DFT results

Formula & Symmetry & Case & experiment & Functional & Atomic volume [Å³ per atom] \\
\hline
monoclinic Pb$_{5}$Te$_{2}$I$_{6}$ & C2/m, monoclinic & - & - & r2SCAN+rVV10 & 39.1 \\
trigonal Nb$_{2}$Ti$_{3}$V$_{4}$ & P$\bar{3}$m1, trigonal & - & - & PBEsol & 15.1 \\
Sr2LaTaO6 & C2/m & - & - & MACE-MPA-0 (machine-learned potential) & 15.6 \\
orthorhombic SnSi$_{2}$O$_{6}$ & C222, orthorhombic & C222 ordering, 33% unlike pairs & - & SevenNet-0 (machine-learned potential) & 16.3 \\
tetragonal FeNi$_{5}$As & P4/mmm, tetragonal & at a pressure of 5 GPa & - & PBEsol & 11.4 \\
Pt2Ga & P63/mmc & - & Pt2Ga (Pmma): volume 14.67 Å³/atom (diffraction) & PET-OMat-S (machine-learned potential) & 15.4 \\
monoclinic PbGe$_{3}$Te$_{4}$ & Pm, monoclinic & - & - & HSE06 & 30.2 \\
W2Pt2AlCu & P21/m & -1% biaxial strain in the (001) plane & - & PBEsol & 14.4 \\
Pb3CdSeTe3 & Cm & at 6 GPa & - & PET-OMat-S (machine-learned potential) & 28.9 \\
L12 Fe3Ga & Pm-3m & +2% uniaxial strain along [110] & unstrained Fe3Ga (Pm-3m): volume 12.67 Å³/atom (diffraction) & MACE-MPA-0 (machine-learned potential) & 12.3 \\
Ti4RuCo4Ni & P4/mmm & +1.5% biaxial strain in the (001) plane & - & PBEsol & 12.6 \\
rhombohedral NbSnPtSe$_{6}$ & R3, rhombohedral & - & - & rVV10 & 25.2 \\
tetragonal PtPdCuGa & P4mm, tetragonal & - & - & vdW-DF2 & 15.8 \\
monoclinic NiAu$_{2}$Sn$_{4}$ & C2/m, monoclinic & - & - & r²SCAN & 21.9 \\
monoclinic Ga$_{6}$BN$_{2}$As$_{5}$ & Cm, monoclinic & - & - & PBEsol & 17.7 \\
orthorhombic MgLaLuO$_{4}$ & Aem2, orthorhombic & at a pressure of 2 GPa & - & r²SCAN & 12.6 \\
cubic Ba$_{2}$MgSeO$_{6}$ & Fm$\bar{3}$m, cubic & - & - & PBEsol & 12.5 \\
C2N2S & Pbca & - & volume 18.88 Å³/atom (diffraction) & rVV10 & 16.9 \\
monoclinic BaSrTiS$_{4}$ & P2$_{1}$/m, monoclinic & - & - & r²SCAN & 27.4 \\
Mg3HgTeSe3 & R3m & - & - & HSE06 & 28.7 \\
monoclinic C$_{2}$H$_{8}$N$_{4}$O$_{3}$ & P2$_{1}$/c, monoclinic & - & volume 8.65 Å³/atom (293 K, diffraction) & HSE06+D3(BJ) & 8.4 \\
orthorhombic sulphur dioxide (SO$_{2}$) & Aea2, orthorhombic & at a pressure of 1 GPa & SO2 (Aea2) at ambient pressure: volume 18.45 Å³/atom (143 K, diffraction) & r2SCAN+D3(BJ) & 15.8 \\
hexagonal Sc$_{3}$YN$_{2}$ & P6$_{3}$/mmc, hexagonal & at a pressure of 4 GPa & - & r²SCAN & 16.3 \\
hexagonal Y$_{3}$PdNiCuSi$_{3}$ & P$\bar{6}$, hexagonal & biaxial ε$_{∥}$ = -1.2%, (0001) plane & - & HSE06 & 17.4 \\